- La3Ru2Sn3 in C2/m: MS-B86bl cell volume per atom 25.7 Å³/atom
- K3TeO3F3 in R3, +1.5% biaxial strain in the (0001) plane: SevenNet-l3i5+D3(BJ) (machine-learned potential) cell volume per atom 17.6 Å³/atom
- L12 Pt3Ge: MS2 DOS within ~0.2 eV of E_F 0.377 states/eV per atom, mean Fermi speed 3.426 10⁵ m/s
- Mg2HgZnSeTe3 in Pmm2: PET-OMat-S (machine-learned potential) bulk modulus 37 GPa
- La3CP in Cmcm: HSE12 DOS within ~0.2 eV of E_F 0.618 states/eV per atom
- AgHF2 in P63/mmc, (0001) biaxial strain, ε_∥ = +2.4%, ε_⊥ = 0: DFT-r2SCAN energy difference ΔE with respect to the unstrained lattice 4.133 meV atom⁻¹, avg. in-plane stress (+ = tension) 1.871 GPa
- Cr3LaBa2O8 in P4/mmm: DFT-r2SCAN computed gap between occupied and unoccupied bands at the sampled k-points (may overestimate the band gap, reported as 0 below 0.1 eV) 0.00 eV
- C6H5BrN2 in P-1: HSE06+D3 computed E_g^dir 3.046 eV
- AuIr5 in P4/mmm: DFT (LDA) cell volume per atom 14.3 Å³/atom
- MoB in I41/amd, under uniaxial strain of -3% in the [001] direction: MACE-MPA-0 (machine-learned potential) energy difference ΔE with respect to the unstrained lattice 11.87 meV atom⁻¹, applied uniaxial stress (σ > 0 for tension) -12.43 GPa
- Cd2K2STeSe in Cm: DFT-PBEsol electron band mass 0.19 m_0
- Ta2HfN in P4/nmm: DFT-PBEsol (remark: without LO-TO splitting) highest optical phonon frequency at Γ 578 cm^-1
- Sn3Mg4 in Immm, external pressure of 1 GPa: PET-OMat-S (machine-learned potential) cell volume per atom 23.3 Å³/atom
- L10 PtV: mTASK DOS within ~0.2 eV of E_F 0.522 states/eV per atom, mean Fermi speed 5.680 10⁵ m/s
- hexagonal ZrO in P-62m, at 20 GPa: DFT-r2SCAN cell volume per atom 11.9 Å³/atom [observed: ZrO (Fm-3m) at ambient pressure: volume 12.33 Å³/atom (diffraction)]
- Sn3Si3N8 in C2: DFT-r2SCAN electron band mass 0.27 m_0